Simulation summary

At the rSCAN level, LiCaP [P-62m, no. 189] (ε_biax = -1% in the (0001) plane) shows a computed band gap of 1.7 eV.
At the GGA-PBE level, CsFeS2 [Immm] (+0.5% uniaxial strain along [010]) (remark: doubtful: it relaxed to a cell whose proportions differ from the given one's by over 8%) shows a computed band gap of 0.8 eV.
At the HSE06@PBE level, LuBiAl₂O₆ [P4/mmm, no. 123] shows a computed band gap of 4.3 eV.
At the LDA level, MoSSe [P3m1, no. 156] (ε_biax = +0.75% in the (0001) plane) shows a computed band gap of 0.4 eV. Experimentally, MoSSe (P3m1) has an optical gap of 1.78 eV (film, 1 layer, 0 K, photoluminescence of the neutral exciton).
At the HSE06@PBE level, InAlN₂ [I-42d, no. 122] shows a computed band gap of 2.5 eV. In experiments on Al0.5In0.5N (alloy, wurtzite, P63mc), the optical gap is 2.56 eV (film, sputtered on sapphire, degenerate n-type 10^20-10^21 cm-3, Burstein-Moss shifted).
At the GGA-PBEsol level, Na₄Mg₂SeS₃ [Fmm2, no. 42] ([010] axis strained by +4.5%, remaining dimensions unchanged) shows a computed band gap of 2.4 eV.
At the GGA-PBE level, ZrRuGe₂Si₂ [C2, no. 5] (uniaxial strain ∥ [010]: -2%) shows a computed band gap of 0.0 eV.
At the GGA-PBE level, CdZnSSe [P3m1, no. 156] shows a computed band gap of 0.6 eV. When Cd0.5Zn0.5S0.5Se0.5 (wurtzite, P63mc) is measured, the band gap is 2.45 eV (film, 300 K, optical transmission).
According to rSCAN, lanthanum lutetium oxide [P2₁/m, no. 11] ((100)-plane biaxial strain: +2.4%, cell clamped out of plane) has a computed band gap of 4.3 eV. When LaLuO3 (Pnma) is measured, the optical gap is 5.6 eV (at an unstated temperature, on a single crystal).
According to optB86b-vdW+U, RbCuAl₂O₄ [P-6m2, no. 187] (under an applied pressure of 9 GPa) has a computed band gap of 0.0 eV.
At the HSE06@PBE level, WMoTe₄ [P-3m1, no. 164] shows a computed band gap of 1.1 eV.
According to GGA-PBE, SrZnOsO₄ [I4mm, no. 107] (under an applied pressure of 1.5 GPa) has a computed band gap of 0.0 eV.
At the WC level, WP2 [C2/m] (-0.5% biaxial strain in the (001) plane) shows a computed band gap of 0.0 eV. Experimentally, unstrained WP2 (Cmc21) has a band gap of 0 eV (a metal, no gap).
At the HSE06@PBE level, CSi₂O₆ [C2, no. 5] shows a computed band gap of 8.4 eV.
According to LDA, beta-silver(I) telluride (ε_biax = -0.75% in the (001) plane) has a computed band gap of 0.0 eV. In experiments on unstrained Ag2Te (P21/c), the band gap is 0.06 eV.
At the LDA level, Ba2AlNbO6 [P4/mmm] shows a computed band gap of 0.3 eV.